Simulation summary

Within HSE06@PBE, rutile germanium(IV) oxide (P4_2/mnm, #136) (biaxial ε_∥ = +3%, (001) plane) is found to have a calculated energy gap of 2.8 eV. When unstrained GeO2 (rutile, P42/mnm) is measured, the optical gap is 5.35 eV (direct-allowed transition).
Within DFT-PBEsol, rutile-type iron difluoride (fixed MnF2 cell) is found to have a net spin moment of 1.3 μ_B/atom. As measured, FeF2 (amorphous) has a saturation moment per atom of 1.3 μB (film, approximate; saturated at high field, below 21 K, magnetization).
Within DFT-r2SCAN, VCuCl2F (P2/m) (remark: not the ground state) is found to have a mean atomic volume of 18 Å³ per atom.
Within r2SCAN+rVV10, Hf2SSe3 (P3m1, #156) (biaxial ε_∥ = +1%, (0001) plane) (remark: without LO-TO splitting) is found to have a highest Γ-point phonon frequency of 300 cm-1.
Within DFT-r2SCAN, a sheet of TiPt2S2Se4 (+2% uniaxial strain along a shortest lattice vector, other dimensions held) (remark: doubtful: the k-points may have missed a band edge, or a crossing of bands) is found to have an effective mass of electrons of 1.13 mₑ.
tantalum tungsten oxide (TaWO4) (P-42_1m, #113) (ε_[100] = +3%, uniaxial) was studied in DFT-r2SCAN, where its mean atomic volume equals 12 Å³ per atom.
silver lanthanum oxide (AgLaO2) (R-3m, #166) was studied in DFT-PBEsol (remark: without LO-TO splitting), where its highest Γ-point phonon frequency equals 394 cm-1.
Within rev-vdW-DF2, Sn3Si3C4Ge2 (P3m1) is found to have a mean atomic volume of 17 Å³ per atom.
TiNbGe2Si2 (C2) was studied in PET-OMAD-S (machine-learned potential) (remark: without LO-TO splitting), where its highest Γ-point phonon frequency equals 363 cm-1.
ilmenite sodium metaniobate was studied in DFT-PBE, where its lattice parameter a equals 5.382 Å, its c lattice constant equals 15.86 Å, its crystal density equals 4.103 g/cc, its ⟨d_NN⟩ equals 1.997 Å and its minimum pair distance r_min around Nb sites equals 1.899 Å. In the lab, it shows a = 5.335, c = 15.611 Å (powder, Powder X-ray Rietveld refinement). In the lab, NaNbO3 (lueshite, Pbcm) shows a density of 4.575 g/cm³ (X-ray density).
Within PBEsol+D3(BJ), MgB2F8 (P-3m1, #164) is found to have a ⟨ε_∞⟩ of 1.801, a long-wavelength refractive index n_∞ averaged over polarisation directions of 1.342 and a n_e − n_o of 0.000.
BeLaSbO (P4/nmm, #129) was studied in DFT-PBE, where its hole effective mass (harmonic mean over directions) equals 0.273 mₑ.